When Sc5YN6 (P2/m) is calculated with PBEsol, the volume is 11.7 Å³/atom.
We ran r2SCAN+D3(BJ) on CaPbF4 (P4/nmm) and found that its volume is 15.1 Å³/atom.
When Sr$_2$TiRuO$_6$ (No. 87) (-0.5% biaxial strain in the (100) plane) is calculated with PBE, the volume is 12.2 Å³/atom.
When GeSb$_2$Te$_4$ (No. 119) (at 2 GPa) is calculated with PBE, the volume is 30.7 Å³/atom.
We ran r2SCAN on RuCo2PdSi8 (Pmmm) and found that its volume is 13.8 Å³/atom.
When FeCoPdNi (No. 47) is calculated with PBEsol, the volume is 11.8 Å³/atom.
Experiment gives unstrained SbI3 (R-3) a volume of 42.20 Å³/atom (diffraction). We ran LDA on SbI$_3$ (No. 173) (-2.4% uniaxial strain along [11-20]) (remark: doubtful) and found that its volume is 38.0 Å³/atom.
We ran EAM (force field) on ordered W$_{0.5}$Mo$_{0.5}$ (No. 67) (+0.8% biaxial strain in the (001) plane) and found that its volume is 15.9 Å³/atom.
When ordered GeS$_{0.5}$Se$_{0.25}$Te$_{0.25}$ (No. 6) is calculated with r2SCAN+rVV10, the volume is 23.6 Å³/atom.
In the lab, unstrained TiCu (P4/nmm) shows a volume of 14.22 Å³/atom (diffraction). When gamma-TiCu (No. 129) (+1.6% uniaxial strain along [100]) is calculated with EAM (force field), the volume is 14.9 Å³/atom.
When ordered Ge$_{0.5}$Si$_{0.5}$O$_2$ (No. 44) (at 2.5 GPa) is calculated with rigid-ion Morse (force field), the volume is 18.6 Å³/atom.
When ordered Na$_{0.5}$Li$_{0.5}$NbO$_3$ (No. 146) (-3.6% biaxial strain in the (0001) plane) is calculated with PET-OMat-S (machine-learned potential), the volume is 11.4 Å³/atom.
We ran MACE-MPA-0 (machine-learned potential) on TiGe (No. 194) and found that its volume is 21.7 Å³/atom.
We ran PBE on SnSi4Ge5 (Cm) (+3% uniaxial strain along [001]) and found that its volume is 23.8 Å³/atom.
We ran PET-MAD-S 1.6 (machine-learned potential) on SrCa2F6 (P-3m1) (-2.4% biaxial strain in the (0001) plane) and found that its volume is 14.0 Å³/atom.
When ordered W$_{0.5}$Mo$_{0.5}$Se$_2$ (No. 187) (+3% biaxial strain in the (0001) plane) is calculated with PET-MAD-S 1.6+D3(BJ) (machine-learned potential), the volume is 21.8 Å³/atom.
When In3GaS6 (R3) is calculated with MACE-MPA-0 (machine-learned potential), the volume is 21.6 Å³/atom.
We ran PW91 on FeCoPtNi (No. 47) and found that its volume is 12.5 Å³/atom.
Measurements on Zn (P63/mmc) find a volume of 15.21 Å³/atom (diffraction). When hcp Zn (No. 194) is calculated with r2SCAN+D3(BJ), the volume is 14.1 Å³/atom.
We ran r2SCAN on ordered Ca$_{0.5}$Sr$_{0.5}$TiO$_3$ (No. 99) and found that its volume is 11.8 Å³/atom.
We ran r2SCAN on ordered ZnS$_{0.5}$Se$_{0.5}$ (No. 156) and found that its volume is 21.2 Å³/atom.
When unstrained AgCuS (Cmcm) is measured, the volume is 18.00 Å³/atom (diffraction). When AgCuS (No. 63) (-2.4% uniaxial strain along [100]) is calculated with r2SCAN, the volume is 18.3 Å³/atom.
We ran PET-OMat-S (machine-learned potential) on ordered PtGe$_{0.5}$Si$_{0.5}$ (No. 26) (+2% biaxial strain in the (001) plane) and found that its volume is 16.3 Å³/atom.
In the lab, Mn (I-43m) at ambient pressure shows a volume of 12.20 Å³/atom (diffraction). When hcp Mn (No. 194) (at 6 GPa) is calculated with LDA, the volume is 9.9 Å³/atom.